DFT results

1. GaS, sheet: PW91 electron affinity 3.77 eV
2. 3R-MoSSe: HSE06@PBE computed band gap 1.10 eV; vs experiment: MoSSe (P3m1): band gap 1.96 eV (film, 1 layer, 13 K, scanning tunnelling spectroscopy)
3. Cd1 Pb1 Se1 Te1 [R3m, no. 160]: LDA volume 26.8 Å³/atom
4. Hf1 O6 Sn1 Sr1 Zr1 [R3m, no. 160]: HSE06@PBE computed smallest direct gap 4.851 eV
5. Co2 Ni1 Si6 [I4/mmm, no. 139], +2% biaxial strain in the (001) plane: PBEsol volume 12.8 Å³/atom
6. Si4 Ta3 Zr1 [Pmm2, no. 25]: PBE density of states within about 0.2 eV of the Fermi level 0.468 states/eV per atom
7. CdSiO3 [R32], on the lattice of ZnSiO3: PBEsol (remark: without LO-TO splitting) highest zone-center phonon frequency 960 cm-1
8. Si2GeO6 [C222], -1.6% biaxial strain in the (001) plane: PBEsol lattice constant a 5.061 Å, lattice constant b 8.902 Å, lattice constant c 5.781 Å, density 2.866 g/cm³, mean distance to the nearest neighbour 1.627 Å, shortest distance from Ge to its first shell of neighbours 1.728 Å
9. C2 Nb1 V1 [P6̄m2, no. 187], -3% biaxial strain in the (0001) plane: LDA density of states within about 0.2 eV of the Fermi level 0.583 states/eV per atom, mean Fermi velocity 3.506 10⁵ m/s
10. CoNi3Si8 [Pm-3m], -0.75% biaxial strain in the (001) plane: PBEsol density 5.002 g/cm³, mean distance to the nearest neighbour 2.303 Å, shortest distance from Ni to its first shell of neighbours 2.319 Å, longest distance from Ni to its first shell of neighbours 2.320 Å, strain normal to the (001) plane 0.848 %
11. ZnLa4HgSe8 [I-4]: PET-MAD-S 1.6 (machine-learned potential) formation energy -1.75 eV/atom
12. Co4 Ge7 Hf4 [I4/mmm, no. 139], -1% biaxial strain in the (001) plane: PET-OMat-S (machine-learned potential) energy relative to the unstrained cell 3.324 meV/atom, mean in-plane stress, positive in tension -3.581 GPa
13. C3 Hf2 N3 Zr4 [C2/m, no. 12], -2.4% biaxial strain in the (100) plane: PET-OMAD-S (machine-learned potential) volume 11.7 Å³/atom
14. MnFe7 [Cmmm]: MEAM (force field) (remark: without LO-TO splitting) highest zone-center phonon frequency 273 cm-1
15. FeB-type YPt: rSCAN computed band gap 0.00 eV
16. Al3PAs2 [P3m1]: PET-MAD-S 1.6 (machine-learned potential) bulk modulus 71 GPa